Calculated properties

Crystal, Symmetry, Case, expt., Functional, Result
Bi₂HgI₂, R3̄m, -, -, vdW-DF3-opt2, enthalpy of formation -0.11 eV per atom
K₂UZrO₆, Fm3̄m, -, -, DFT (LDA), volume per atom 14.2 A^3/atom
Li₂Zn₃SiAs₄, I4̄2m, -, -, DFT (r2SCAN), ρ_calc 4.74 g/cm³; formation energy with respect to competing phases 72 meV atom⁻¹; cohesive energy per atom 2.79 eV per atom
GeH₂·NH₃·H₂O, P2₁, -, -, hybrid DFT (HSE06), calculated smallest direct gap 3.80 eV
BaSrGeO₄, Pnma, -, -, "r2SCAN, averaged at 300 K", average hole effective mass 4.28 m₀
rhombohedral CsGeI₃, -, -, band gap 1.63 eV, hybrid DFT (HSE06), calculated band gap 1.41 eV
BaAu₂Bi₂, P4/nmm, -, -, "r2SCAN+rVV10, from the optical spectrum", conduction-electron plasma energy 4.20 eV
Bi₄Po₃, R3̄m, -, -, vdW-DF-cx, enthalpy of formation -0.12 eV per atom
In₃Se₃Br, P3m1, -, -, r2SCAN+rVV10, conduction-band density of states effective mass 0.16 m₀; m*e along the lightest axis 0.16 m₀; m*e along the heaviest axis 0.18 m₀; interband spacing to the next-higher band at the electron band edge 1.11 eV; valence-band DOS effective mass 2.78 m₀; mh* along the lightest direction 0.39 m₀
ZrICl4, C2, -, -, optB86b-vdW, magnetic moment per atom 0.00 μB per atom
ordered RbBr₀.₅Cl₂.₅, R3̄m, -, -, DD-r2SCANH with spin-orbit coupling, calculated band gap 4.85 eV
spinel HgIn₂S₄, -, temperature: 300, -, "Boltzmann equation in PET-MAD, on a structure that the potential relaxed and DFT didn't", "orientationally averaged κph at room temperature from the BTE with MLIP force constants 1.19 W m⁻¹ K⁻¹; phonon thermal conductivity in the direction of highest conductivity at room temperature from Boltzmann transport calculations with an ML potential 1.19 W m⁻¹ K⁻¹; κL along the lowest-κ direction at room temperature (MLIP, BTE) 1.19 W m⁻¹ K⁻¹; lattice thermal conductivity anisotropy ratio κ_max/κ_min at room temperature (BTE, machine-learned potential) 1.00; average isotopically pure lattice thermal conductivity at room temperature (BTE, machine-learning potential) 1.20 W m⁻¹ K⁻¹; avg. phonon linewidth/frequency (300 K, BTE, ML potential) 4.2 %"